Within r2SCAN meta-GGA, Pt5P5HS5Cl2 (Pc, monoclinic) is found to have a computed E_g^dir of 2.14 eV.
Ca6BiSbN2 (Fm-3m, cubic) was studied in HSE06 hybrid DFT, where its computed E_g^dir equals 1.06 eV.
Within HSE06 hybrid DFT, Mg3As2I12 (P-3, trigonal) is found to have a computed E_g^dir of 3.32 eV, a computed SOC-corrected band gap of 3.02 eV, a crystallographic density D_x of 4.02 g/cm3 and an energy above the convex hull of competing phases of 2 meV/atom.
Within HSE06 hybrid DFT, Li2MgTiO4 (Pc, monoclinic) is found to have a computed E_g^dir of 6.93 eV.
PbTe (P63/mmc) was studied in HSE06 hybrid DFT, where its computed E_g^dir equals 0.97 eV and its computed SOC-corrected band gap equals 0.18 eV. Experimentally, PbTe (phase not stated) has a band gap of 0.32 eV (290 K, direct, at L point). Experimentally, PbTe (rocksalt, Fm-3m) has a smallest direct gap of 0.32 eV (300 K).
Within HSE06 hybrid DFT, NaAuO2 (I4_1/amd, tetragonal) is found to have a computed E_g^dir of 3.07 eV.
LiMgScWN4 (Pc) was studied in HSE06 hybrid DFT, where its computed E_g^dir equals 3.62 eV and its computed SOC-corrected band gap equals 3.22 eV.
Within HSE06 hybrid DFT, LuCu2ScS4 (P3m1) is found to have a computed E_g^dir of 2.63 eV.
FeO(OH) (R3m, rhombohedral) was studied in HSE06 hybrid DFT, where its computed E_g^dir equals 3.65 eV.
K4Zn7Sn6Sb10 (R3c, rhombohedral) was studied in HSEsol, where its computed E_g^dir equals 0.92 eV, its computed SOC-corrected band gap equals 0.44 eV and its crystallographic density D_x equals 5.26 g/cm3.
Within HSE06 hybrid DFT, Cu4TiSe4 (P-43m, cubic) is found to have a computed E_g^dir of 2.27 eV, a crystallographic density D_x of 5.64 g/cm3 and an energy above the convex hull of competing phases of 6 meV/atom. Experimentally, it has a smallest direct gap of 1.35 eV (cubic, Cu-disordered, powder, UV-Vis spectrophotometry).
ordered Na2Sn0.5Ge0.5BrCl3 (P1, triclinic) was studied in r2SCAN+rVV10, where its computed E_g^dir equals 2.96 eV.
Within HSE06 hybrid DFT, Mg6SeS5 (C2/m, monoclinic) is found to have a computed E_g^dir of 3.62 eV and a computed SOC-corrected band gap of 3.47 eV.
Within HSE06 hybrid DFT, LaBiHf2O7 (Cc) is found to have a computed E_g^dir of 4.98 eV.
ordered Hf0.75Zr0.25O2 (P1, triclinic) was studied in HSE06 hybrid DFT, where its computed E_g^dir equals 6.05 eV and its computed SOC-corrected band gap equals 5.76 eV.
In2Ge2O7 (Fd-3m) was studied in HSE06 hybrid DFT, where its computed E_g^dir equals 3.17 eV, its computed SOC-corrected band gap equals 3.15 eV, its crystallographic density D_x equals 7.05 g/cm3 and its energy above the convex hull of competing phases equals 30 meV/atom. In the lab, In2Ge2O7 (C2/m) shows a band gap of 4.43 eV.